A neutral H interstitial defect (H$_{i}$) in hexagonal graphite (C) (cell size N$_{atoms}$ = 36) was studied in LDA (remark: doubtful: the moment doesn't fit the electron count, so bands are partly filled on this k-mesh), where its total magnetic moment per cell equals 0.688 μ_B and its highest spin magnetic moment among all atomic sites equals 0.040 μ_B. Br replacing Se (Br$_{Se}$) in hexagonal MoSeTe (P$\bar{6}$m2) (substituted fraction x = 1/8) was studied in B3LYP (remark: doubtful: the step to a band edge, which was taken from another method's bands, may not hold here), where its theoretical max. energy gap near E$_{F}$ equals 0.713 eV and its theoretical electronic gap between occupied and empty levels equals 0.713 eV. Within r2SCAN+rVV10, an orthorhombic CoPtGe$_{2}$(100) slab (Pmn2$_{1}$) (3.6-Å-thick slab) (remark: doubtful: it includes the strain energy of another functional's geometry) is found to have a surface energy γ of 1.46 J m⁻². Within PBE, orthorhombic K$_{4}$P$_{3}$ (Cmcm) is found to have a density of states N(E) averaged over approximately E$_{F}$ ± 0.4 eV of 0.264 states/eV per atom. Within PBE, HfZr3CN3 (Amm2) is found to have a density of 8.563 g cm⁻³, a mean NN distance of 2.286 Å, a lattice constant a of 3.257 Å, a cell parameter along the b axis of 6.536 Å, a unit-cell parameter c of 9.221 Å and an average nearest-neighbor distance around N (CN = 6) of 2.312 Å. Within PBE, an orthorhombic CuTiGe(100) slab (Cmcm) (3.8-Å-thick slab) is found to have a surface energy γ of 1.48 J m⁻². Within PBEsol, a tetragonal Ga$_{3}$SbS$_{4}$(100) slab (I4/mmm) (10.8-Å-thick slab) is found to have a work function φ of 4.08 eV. Within LDA, a sheet of 3R-NbSe2 (R3m) (4 layers) (remark: doubtful: the result may have an error that comes from the set-up or the analysis) is found to have a work function φ of 5.88 eV. Measurements on NbSe2 (P63/mmc) find a work function of 5.9 eV. Within PBEsol, the neutral S self-interstitial (S$_{i}$) in tetragonal CuRh$_{2}$S$_{4}$ (I4$_{1}$/amd) (cell size N$_{atoms}$ = 28) is found to have a maximum displacement of a host atom from its unrelaxed position of 0.897 Å. monoclinic Zr$_{4}$PtPd$_{3}$Ge$_{4}$ (Pm) was studied in PET-OMat-S (machine-learned potential), where its ΔE$_{f}$ equals -0.93 eV per atom. A neutral Au vacancy (next to 12 Au) in AgAu7 (Fm-3m) (32-atom cell) was studied in r2SCAN+D3(BJ) (remark: doubtful), where its density of states N(E) averaged over approximately E$_{F}$ ± 0.4 eV equals 0.263 states/eV per atom. The (11-20) surface of MgCd4Se3Te2 (R3m) (6.6 Å film) was studied in WC (remark: doubtful: it includes the strain energy of another functional's geometry), where its surface energy γ equals 0.37 J m⁻². Within PBE, cubic SnO$_{2}$ (Pa$\bar{3}$) is found to have an average volume per atom of 11.5 Å3/atom. Measurements on SnO2 (P42/mnm) find a volume of 11.92 Å³/atom (diffraction). Within LDA, S replacing N (S$_{N}$) (next to 2 Al and 2 Ga) in monoclinic GaAl$_{2}$N$_{3}$ (P2) (substituted fraction x = 1/12) is found to have a theoretical max. energy gap near E$_{F}$ of 2.528 eV and a theoretical electronic gap between occupied and empty levels of 0.000 eV. In the lab, GaAl2N3 (alloy, P63mc) shows a band gap of 4.87 eV (film, optical transmittance and reflectance). a CuPt-ordered Ga$_{2}$AsSb(11$\bar{2}$0) slab (R3m) (6.3-Å-thick slab) was studied in PET-OMAD-S (machine-learned potential), where its surface energy γ equals 0.54 J m⁻². Within PBE+D3(BJ), a freestanding sheet of monoclinic Mo$_{2}$SSe$_{3}$ (P2/m) (2 layers thick) is found to have an E$_{vac}$ − E$_{CBM}$ of 3.83 eV. Cl replacing Te (Cl$_{Te}$) (site 3 of 3) in trigonal Mo$_{2}$SeTe$_{3}$ (P3m1) (substituted fraction x = 1/12) was studied in rev-vdW-DF2, where its theoretical electronic gap between occupied and empty levels equals 0.000 eV. a Heusler MnCo$_{2}$Si(110) slab (Fm$\bar{3}$m) (3.9-Å-thick slab) was studied in PBEsol, where its work function φ equals 4.75 eV. a hexagonal Zn$_{2}$SSe(10$\bar{1}$0) slab (P6$_{3}$mc) (3.4-Å-thick slab) was studied in PBE, where its ionization potential (IP) equals 5.78 eV. Within HSE06, a neutral O vacancy (site 2 of 3) in Na14Mn2O9 (P-3) (25-atom cell) is found to have a theoretical max. energy gap near E$_{F}$ of 0.895 eV, a theoretical electronic gap between occupied and empty levels of 0.895 eV, a total magnetic moment per cell of 10 μ_B and a highest spin magnetic moment among all atomic sites of 4.421 μ_B. AlGa3H12 (R-3m) was studied in HSE06@PBE, where its theoretical bandgap energy equals 1.66 eV. Sb substituting for Si (site 2 of 3) in SnSi3C4 (P3m1) (1 in 12) was studied in PET-MAD-S 1.6+D3(BJ) (machine-learned potential), where its energy of substitution equals 3.14 eV. orthorhombic Fe$_{4}$Ni (Fmmm) was studied in SevenNet-0 (machine-learned potential), where its ΔE$_{f}$ equals 0.01 eV per atom. A neutral Se-site vacancy (V$_{Se}$) (3-fold site) in triclinic Sb$_{4}$Se$_{3}$Te$_{3}$ (P$\bar{1}$) (cell size N$_{atoms}$ = 30) was studied in HSE06@PBE, where its theoretical max. energy gap near E$_{F}$ equals 0.366 eV and its theoretical electronic gap between occupied and empty levels equals 0.366 eV. In experiments on undoped Sb2Se1.5Te1.5 (alloy), the optical gap is 0.09 eV (optical properties).